Calculated properties

When ZrTe2 (P-3m1) is measured, the formation enthalpy is -294.1 kJ/mol (powder, 298.15 K, fluorine combustion calorimetry). Within r2SCAN+rVV10, CdI2-type zirconium ditelluride is found to have a formation energy from the elements of -1.06 eV atom⁻¹.

orthorhombic platinum monogermanide (reactions: hydrogen, pH: 0) was studied in RPBE, where its RPBE-calculated limiting potential UL for H₂ evolution equals -0.21 V and its hydrogen adsorption free energy (RPBE) equals 0.21 eV.

tetragonal Cd2GeS4 (#121) was studied in DFT-HSE06, where its net spin moment equals 0.00 μ_B/atom.

Within DFT-r2SCAN, a dilute Zr solute in Ta4CN (C2/m) is found to have an E_sol(Zr) of -0.88 eV, an enthalpy of dissolution per Zr atom at saturation of 0.31 eV and a ΔV per Zr atom of 3.4 Å³.